compound, symmetry, case, expt., method, remark, calculated electronic band gap [eV]
SeO2, Aea2, -, -, GW (G0W0@HSE06), -, 3.98
Ag2AuIn, #216, -, -, DFT-HSE06, -, 0.00
KNa2VO4, #121, at a pressure of 7.5 GPa, -, DD-PBE0, -, 7.56
3R-molybdenum(IV) selenide, -, uniaxial strain ∥ [0001]: -2.4%, "MoSe2 (R3m): optical gap = 1.54 eV (nanostructure, 1 layer, photoluminescence)", HSE06+D3(BJ), -, 1.25
CaIn2TiO6, #146, -, -, TASK, -, 4.03
ordered Ge0.9Si0.1, #160, -, -, DFT-HSE06, -, 0.86
strontium metavanadate (SrV2O6), #12, using the BaV2O6 cell parameters, -, DFT-HSE06, -, 4.50
Ta2MnVPt4, Cmmm, -, -, DFT (LDA), -, 0.00
IrNiCuAl, F-43m, -, -, WC, -, 0.00
SrCuGe3, #107, -, -, HISS, -, 0.00
Sc6InYN8, #160, -, -, TASK, -, 1.06
α-Bi2SeO5, -, "(100) biaxial strain, ε = -0.8%", -, RS-DDH, -, 4.51
KAlSi, #187, using the KGaSi cell parameters, -, DFT-HSE06, -, 0.64
YNi2Ga2C, #123, -, -, DFT-PBEsol, -, 0.00
Rb2NaTa3O9, #164, -, -, HISS+SOC, -, 4.22
CdHgBe2Te4, #156, -, -, DFT-HSE06, -, 1.36
BaAgP, #187, uniaxial strain ∥ [0001]: -1.5%, -, M06, -, 1.39
NaCaLuH6, #174, "(0001) biaxial strain, ε = -1%", -, DFT-HSE06, -, 4.22
BaMgAg2, #166, -, -, DFT-PBEsol, -, 0.00
SrZn2SiAs, I4mm, -, -, DFT-HSE06, -, 0.00
Mo6PtIr, #200, -, -, DFT-HSE06, -, 0.00
ZnAsS3, #12, "(001) biaxial strain, ε = +1.5%", -, MN15-L, -, 2.53
Zr2TiSe4S2, #12, -, -, HSE06+D3(BJ), -, 0.84
MoAuAl, #107, -, -, rSCAN, -, 0.00
FeNi2Se4, #12, -, "band gap = 0 eV (metallic, no gap)", PBEsol+DMFT, -, 0.00
Sc2InAlN4, #6, "(010) biaxial strain, ε = +1.5%", -, GW (G0W0@HSE06), -, 3.08
Cs3AgTe, P63/m, -1.5% uniaxial strain along [0001], -, DFT-HSE06, -, 0.00
GeSiC2, P-4m2, -, -, DFT-HSE06, -, 2.32
Ruddlesden-Popper Sr3Fe2O6, #139, [001]–[110] shear strain: +1.5%, -, DFT-HSE06, not the ground state; doubtful, 1.26
In3GaAl2P6, #115, -, -, DFT-r2SCAN, -, 1.86
Sr6ZrO8, #225, -, -, CAM-B3LYP, -, 8.37
NiAs-type MgO, P63/mmc, -, "MgO (rock-salt, Fm-3m): band gap = 7.8 eV (approximate)", DSH, -, 8.01